| Crystal | Symmetry | System | Method | Remark | Result | experiment |
|---|---|---|---|---|---|---|
| Pd2Ni2SiGe3 | Pm | -3% biaxial strain in the (001) plane | r2SCAN+rVV10 | - | density of states within about 0.2 eV of the Fermi energy 0.344 states/eV per atom | - |
| ordered Zn0.5Hg0.5I2 | P-4m2 | biaxially strained by -2.4% in the (001) plane | HSE06@PBE | - | theoretical energy gap 2.52 eV | - |
| In4AlN5 | C2/m | +2% biaxial strain in the (001) plane, other dimensions held | PBEsol | - | ⟨dNN⟩ 2.220 angstrom; shortest Al nearest-neighbour distance 2.147 angstrom; longest Al–neighbour distance in the first coordination sphere 2.199 angstrom | - |
| NaSc2AuO4 | C2/m | - | PBE | - | density 5.410 g cm⁻³; ⟨dNN⟩ 2.077 angstrom; b lattice parameter 3.261 angstrom; c-axis lattice parameter 5.608 angstrom; interaxial angle β in the conventional cell 99.17 °; ⟨d⟩ from the Au site to its 2 NNs 2.034 angstrom | - |
| ordered Sc0.5Al0.5N | Cm | - | PBE | - | density 3.363 g cm⁻³; ⟨dNN⟩ 1.956 angstrom; unit cell dimension a 9.922 angstrom; b lattice parameter 6.774 angstrom; c-axis lattice parameter 7.675 angstrom; interaxial angle β in the conventional cell 130.1 ° | - |
| LuNiP | F-43m | - | PBE | without LO-TO splitting | maximum zone-center phonon frequency (no LO-TO splitting) 235 cm^-1 | - |
| Sr2TiSnO6 | P4/mmm | - | PBEsol | - | E_form -2.76 eV atom⁻¹ | - |
| TaNbS3Se | P3m1 | - | PBE+D3(BJ) | - | unit cell dimension a 3.332 angstrom; c-axis lattice parameter 12.11 angstrom; density 6.404 g cm⁻³; ⟨dNN⟩ 2.487 angstrom; shortest Ta nearest-neighbour distance 2.456 angstrom; longest Ta–neighbour distance in the first coordination sphere 2.596 angstrom | - |
| ordered SrBr0.5I1.5 | P3m1 | - | PBE+D3(BJ) | - | E_form -2.10 eV atom⁻¹ | - |
| Cu3Cl2Br | I4/mmm | - | GFN1-xTB (tight binding) | - | effective mass of electrons 0.28 m_0 | - |
| TaMo5 | P2/m | - | LDA | - | atomic volume 15.4 Å^3/atom | - |
| Sc4In3N7 | R-3m | R-3m atomic arrangement with 43% mixed pairs | PET-OMAD-S (machine-learned potential) | - | E_form -1.10 eV atom⁻¹ | - |
| Ni2GeSi | Pmc21 | +6.75% shear strain between [010] and [001] | LAK | - | density of states within about 0.2 eV of the Fermi energy 0.287 states/eV per atom | - |
| GaSc2In2N5 | R3m | - | PET-OMAD-S+D3(BJ) (machine-learned potential) | - | K0 203 GPa | - |
| YPt2Sb2 | I4/mmm | - | PBE | - | atomic volume 23.2 Å^3/atom | - |
| NbRu | P4/mmm | at 20 GPa | PBEsol | - | atomic volume 14.4 Å^3/atom | NbRu (P4/mmm) at ambient pressure: volume = 15.88 Å³/atom (diffraction) |
| ordered AlP0.5As0.5 | R3m | with the lattice vectors of Ga2PAs | MACE-MPA-0 (machine-learned potential) | without LO-TO splitting | maximum zone-center phonon frequency (no LO-TO splitting) 390 cm^-1 | - |
| Pb2ZnTe3 | I4/mmm | - | r2SCAN | - | theoretical energy gap 0.00 eV | - |
| GaAlO3 | Pm-3m | - | PBE+rVV10L | - | density of states within about 0.2 eV of the Fermi energy 0.455 states/eV per atom | - |
| WSSe | - | 2D sheet | PBE | - | unit cell dimension a 3.253 angstrom; ⟨dNN⟩ 2.466 angstrom; z_max − z_min of the atomic positions 3.252 angstrom | - |
| CaCuGeSe3 | P-6 | - | PBE | - | density of states within about 0.2 eV of the Fermi energy 0.355 states/eV per atom | - |
| hexagonal CdTe | P63mc | - | rVV10 | - | effective mass of electrons 0.04 m_0 | CdTe (zincblende, F-43m): electron mass = 0.096 m_e (298 K) |
| Sn3GeO8 | Pmm2 | - | PBE | - | ΔE vs. Immm order 6.745 meV/atom | - |
| ordered Sn0.25Ge0.75Se | C2/m | - | r2SCAN | - | unit cell dimension a 13.40 angstrom; b lattice parameter 4.035 angstrom; c-axis lattice parameter 7.085 angstrom; density 5.752 g cm⁻³; ⟨dNN⟩ 2.752 angstrom; interaxial angle β in the conventional cell 100.4 ° | - |